## AlGaB2N4 [Pm, #6], +1.5% biaxial strain in the (010) plane
DSH results
computed band gap: 5.6 eV

## InZrTi [I4mm, #107], on the lattice of ScZrIn
HISS results
computed band gap: 0.0 eV

## Sc4NS3 [Cmmm, #65]
optB88-vdW results
computed band gap: 0.0 eV

## BeZn3Te4 [I-42m], +2% biaxial strain in the (001) plane
r²SCAN+D3(BJ) results
computed band gap: 2.1 eV

## InVF3 [Pm-3m, #221], -3% biaxial strain in the (111) plane, other dimensions held
HSE results
computed band gap: 2.2 eV

## alpha-V2O5 [Pmmn, #59], +1% biaxial strain in the (001) plane, other dimensions held
GGA-PBEsol results
computed band gap: 1.8 eV
expt.: unstrained V2O5 (orthorhombic layered (Pmmn)): optical gap 2.38 eV (optical reflectance)

## CsIS3 [R3m]
GGA-PBEsol results
remark: doubtful: the gap is so narrow that the bands may be crossed or inverted
computed band gap: 0.0 eV

## cubic Hf3N4 [I-43d, #220]
HSE results
computed band gap: 2.0 eV
expt.: band gap 1.8 eV (cubic (c-Hf3N4))

## Fr6Se2IBr [P-6m2, #187], -1% biaxial strain in the (0001) plane
HSE results
computed band gap: 2.2 eV

## Ga3P2As [Pmn2_1, #31]
HSE results
computed band gap: 2.0 eV

## AlAsO4 [Cmcm, #63], on the lattice of AlPO4
LDA results
computed band gap: 3.4 eV

## PdRhBa2 [R3m, #160]
r²SCAN results
computed band gap: 0.0 eV

## Sn2GeSi5 [P3m1]
LAK results
computed band gap: 0.2 eV

## Mo2Si [P-3m1]
PBEsol+DMFT results
computed band gap: 0.0 eV

## In3B2NAs4 [R3m, #160]
HISS results
computed band gap: 0.0 eV

## Zn4MgSe2Te3 [I-4m2, #119], -1.2% uniaxial strain along [001]
r²SCAN results
computed band gap: 1.7 eV